Simulation summary

When Ba2ZrPbO6 (P4/mmm) (+2.4% biaxial strain in the (001) plane, other dimensions held) is calculated with rSCAN (remark: doubtful), the hole effective mass (harmonic mean over directions) is 1.574 m0. When a 2D form of Al2 Ga1 In3 Se6 (+2.25% uniaxial strain along a shortest lattice vector) is calculated with r²SCAN (remark: doubtful), the electron affinity χ is 4.5 eV. We ran HSE06@PBE on Al3 As1 P2 (Pmm2, orthorhombic) (+3.6% shear strain between [001] and [100]) and found that its calculated VBM–CBM gap is 1.9 eV. In experiments on unstrained CsPbBr3 (Pnma), the hole mass is 0.24 m_e (single crystal, angle-resolved photoelectron spectroscopy). When cubic CsPbBr3 (Pm-3m) (-0.8% uniaxial strain along [111]) is calculated with GLLB-SC, the hole effective mass (harmonic mean over directions) is 0.200 m0. When Co1 Ni1 Pt2 (Cmmm, orthorhombic) is calculated with PET-OMat-S (machine-learned potential) (remark: not the ground state), the formation energy per atom is -0.1 eV atom⁻¹. When Pd1 Pt1 Sn8 (C222, orthorhombic) (-1.5% uniaxial strain along [100]) is calculated with PET-MAD-S 1.6 (machine-learned potential), the volume is 24 Å³/atom. When Al3 La2 O9 Y1 (Cmmm, orthorhombic) (+1% biaxial strain in the (001) plane) is calculated with PBE, the cell length a is 5.401 Å, the lattice parameter b is 16.19 Å, the c is 3.751 Å, the D_calc is 5.992 g/cm^3, the ⟨d_NN⟩ is 2.046 Å and the min. Al–1NN distance is 1.875 Å. We ran HSE06@PBE on O6 Si2 Sn1 (C222, orthorhombic) (on the lattice of GeSi2O6) and found that its calculated minimum direct band gap is 5.308 eV.